DFT (PBEsol) gives the Nb-V-In compound NbV2In3 (space group C2/m) a lowest ω_opt(Γ) (< 0 if imaginary) of 92.68 cm-1.
hybrid DFT (HSE06) gives calcium iridium germanide (CaIrGe2) (space group R-3m) (on the lattice of SrIrGe2) a calculated electronic band gap of 0.00 eV.
PET-OMat-S (machine-learned potential) gives the Mg-Ag-Al compound MgAgAl4 (space group C2/m) (+2.4% biaxial strain in the (001) plane, other dimensions held) an energy relative to the unstrained structure of 8.240 meV/atom and a mean biaxial stress (tension positive) of 2.949 GPa.
DFT (r2SCAN) predicts that TiZrSeTe3 (space group P3m1) (remark: doubtful: it includes the strain energy of another functional's geometry) has an E_f of -0.95 eV per atom.
Tersoff (force field) gives wurtzite BeO (space group P63mc) (+1.5% biaxial strain in the (11-20) plane) an energy relative to the unstrained structure of 5.211 meV/atom and a mean biaxial stress (tension positive) of 7.324 GPa.
DFT (r2SCAN) gives InGa5AlAs7 (space group R3m) a mean atomic volume of 23.6 Å³/atom.
HISS predicts that the Ir-Ni-Sn compound IrNiSn4 (space group P4/mmm) (on the lattice of CoNiSn4) has an electronic DOS in a window of about ±0.2 eV centered on the Fermi energy of 0.200 states/eV per atom.
DFT (PBEsol) gives the Ir-Ga compound IrGa2 (space group P-62m) a bulk elastic modulus of 175 GPa.
DFT (r2SCAN) gives the Nb-Ru compound NbRu7 (space group Cmm2) an electronic DOS in a window of about ±0.2 eV centered on the Fermi energy of 0.849 states/eV per atom.
hybrid DFT (HSE06) predicts that the Ru-Sn compound RuSn2 (space group I4/mcm) has a mean atomic volume of 19.3 Å³/atom. Experimentally, it has a volume of 19.37 Å³/atom (diffraction).
DFT (r2SCAN) gives barium titanium tin selenide (Ba2TiSnSe6) (space group Fm-3m) a mean atomic volume of 27.9 Å³/atom.
vdW-DF-C09 predicts that NbRuIrCo (space group Pmmm) has an electronic DOS in a window of about ±0.2 eV centered on the Fermi energy of 0.844 states/eV per atom and a mean Fermi speed of 4.119 10⁵ m/s.
DFT (PBEsol) gives potassium sodium thallium iodide (KNaTl2I4) (space group P2/m) (+3% uniaxial strain along [100]) a mean atomic volume of 39.9 Å³/atom.
SCAN+rVV10 predicts that V3MoSi2Ge2 (space group Pmm2) has an E_f of -0.22 eV per atom.
DD-RSH-CAM gives strontium aluminum gallium selenide (SrAlGaSe4) (space group Ama2) a calculated lowest direct bandgap of 4.200 eV.
rVV10 gives alpha-As2Te3 (space group C2/m) (-3% uniaxial strain along [001]) an energy relative to the unstrained structure of 2.905 meV/atom and a uniaxial stress σ (positive in tension) of -1.010 GPa.
HSE06+D3(BJ) predicts that Zn4TeSeCl4 (space group C2/m) (remark: doubtful: it relaxed to a cell whose proportions differ from the given one's by over 8%) has a mean atomic volume of 20.9 Å³/atom.
hybrid DFT (HSE06) predicts that KLuRuH6 (space group F-43m) has a calculated electronic band gap of 3.76 eV.
vdW-DF2 gives CoTeI (space group Pmmn) (at 2 GPa) an electronic DOS in a window of about ±0.2 eV centered on the Fermi energy of 0.621 states/eV per atom.
rVV10 gives Mo3SnS7Se (space group P3m1) (remark: without LO-TO splitting) a highest-frequency Γ mode without LO–TO splitting of 420 cm-1.
DFT (r2SCAN) gives TaCu5Al4 (space group P4/mmm) a lowest ω_opt(Γ) (< 0 if imaginary) of 72.05 cm-1.
rev-vdW-DF2 predicts that BSH (space group P21/m) (on the lattice of BSF) (remark: without LO-TO splitting) has a highest-frequency Γ mode without LO–TO splitting of 2578 cm-1.
DFT (PBEsol) gives CdHg6Se7 (space group R3m) an isotropic shear modulus μ (Hill approximation) of 14.47 GPa, an E_Hill of 39.71 GPa, a single-crystal elastic constant C11 of 76.56 GPa, a single-crystal elastic constant C12 of 41.90 GPa, a single-crystal elastic constant C13 of 36.76 GPa and a single-crystal elastic constant C33 of 80.85 GPa.
LDA (VWN) predicts that zirconium telluride (Zr5Te) (space group Cmmm) (at 8 GPa) has an electronic DOS in a window of about ±0.2 eV centered on the Fermi energy of 1.148 states/eV per atom.